In the lab, AuTeI (P21/c) shows a volume of 32.36 Å³/atom (diffraction). AuTeI (P2₁/c) was studied in PBE+D3(BJ), where its mean atomic volume equals 31.6 Å³ per atom.

Within optB88-vdW, WIrO4 (Cmmm) (-0.8% uniaxial strain along [010]) is found to have a mean atomic volume of 11.3 Å³ per atom.

Within r²SCAN, Cd3Hg3Be5ZnS12 (P31m) (-1.5% biaxial strain in the (0001) plane) is found to have a mean atomic volume of 19.7 Å³ per atom.

Na₄Fe₃ZnAs₄ (Pmm2) was studied in PET-OMat-S (machine-learned potential), where its mean atomic volume equals 18.9 Å³ per atom.

Within rev-vdW-DF2, ordered In₀.₂₅Al₀.₇₅As (P2/m) (P = 2.5 GPa) is found to have a mean atomic volume of 19.6 Å³ per atom.

NbWTe₄ (Pmn2₁) (-1.2% isotropic strain within the (100) plane) was studied in PBE+D3(BJ), where its mean atomic volume equals 24.4 Å³ per atom.

MgY₂NiAg (Cmmm) (+3% isotropic strain within the (100) plane) was studied in PET-OMat-S (machine-learned potential), where its mean atomic volume equals 23.2 Å³ per atom.

Within r2SCAN+D3(BJ), AlBP₂ (P3m1) is found to have a mean atomic volume of 15.8 Å³ per atom.